Formula; Symmetry; Theory; Vibrationally corrected PBEsol equilibrium volume at 300 K [A^3/atom]; experiment
SrCdBiH; P-3m1; PBEsol, at 300 K with vibrations; 25.05; -
AcC₆; P6/mmm, hexagonal; PBEsol, at 300 K with vibrations; 11.78; -
MoZn9; P-3m1; PBEsol, at 300 K with vibrations; 14.30; -
TmTl₆; Fm3̄m, cubic; PBEsol, at 300 K with vibrations; 28.94; -
La2Al3Ge4; Cmce; PBEsol, at 300 K with vibrations; 20.54; -
NaAgTe; P4/nmm, tetragonal; PBEsol, at 300 K with vibrations; 25.59; -
Y₃ThCoC₃; Imm2, orthorhombic; PBEsol, at 300 K with vibrations; 18.06; -
YAlSi; Cmcm, orthorhombic; PBEsol, at 300 K with vibrations; 19.38; volume = 19.57 Å³/atom (diffraction)
Al₄NbCN₄; P3m1, trigonal; PBEsol, at 300 K with vibrations; 10.77; -
NbSiP; P4/nmm, tetragonal; PBEsol, at 300 K with vibrations; 14.97; -
Li₂PrBr₃; R3m, rhombohedral; PBEsol, at 300 K with vibrations; 22.78; -
NaSbTe2; R-3m; PBEsol, at 300 K with vibrations; 31.54; -
YCuSi; P63/mmc; PBEsol, at 300 K with vibrations; 18.18; volume = 18.49 Å³/atom (diffraction)
Ni3ZnN; Pm-3m; PBEsol, at 300 K with vibrations; 10.34; -
Mg₂Rh₅ZnB₂; P4/mbm, tetragonal; PBEsol, at 300 K with vibrations; 12.64; -
Zr₃O; R3̄c, rhombohedral; PBEsol, at 300 K with vibrations; 17.57; volume = 17.83 Å³/atom (diffraction)
NbSb₂; C2/m, monoclinic; PBEsol, at 300 K with vibrations; 22.34; volume = 22.35 Å³/atom (diffraction)
SrSiF₆; R3̄m, rhombohedral; PBEsol, at 300 K with vibrations; 12.01; -
GaSn₇; P4̄3m, cubic; PBEsol, at 300 K with vibrations; 33.34; -